First-principles data

Experimentally, VCu3S4 (P-43m) has a density of 3.86 g/cm³ (sulvanite) and a = 5.391 Å (X-ray diffraction). sulvanite VCu<sub>3</sub>S<sub>4</sub> was studied in GGA-PBEsol, where its density equals 4.043 g/cm³, its nearest-neighbor distance averaged over all atoms equals 2.235 Å, its lattice constant a equals 5.335 Å and its ⟨d⟩ from the S site to its 4 NNs equals 2.261 Å.

In experiments on unstrained GaN (zincblende, F-43m), the density is 6.095 g/cm³. Within r²SCAN, zinc-blende GaN (+1% biaxial strain in the (110) plane) is found to have a density of 6.023 g/cm³, a nearest-neighbor distance averaged over all atoms of 1.953 Å, a shortest N–X distance (X in the first shell) of 1.953 Å, a distance from N to its farthest first-shell neighbor of 1.962 Å and an out-of-plane strain normal to (110) of -0.526 %.

In experiments on TiPd (Pm-3m), a = 3.18 Å (diffraction). CsCl-type TiPd was studied in GGA-PBE, where its density equals 8.004 g/cm³, its nearest-neighbor distance averaged over all atoms equals 2.750 Å, its lattice constant a equals 3.175 Å and its ⟨d⟩ from the Pd site to its 8 NNs equals 2.750 Å.

Within rev-vdW-DF2, Ga1 Na1 Te2 [R3m, No. 160] is found to have a density of 4.488 g/cm³, a nearest-neighbor distance averaged over all atoms of 2.980 Å, a lattice constant a of 5.110 Å, a c of 17.08 Å and a ⟨d⟩ from the Na site to its 6 NNs of 3.256 Å.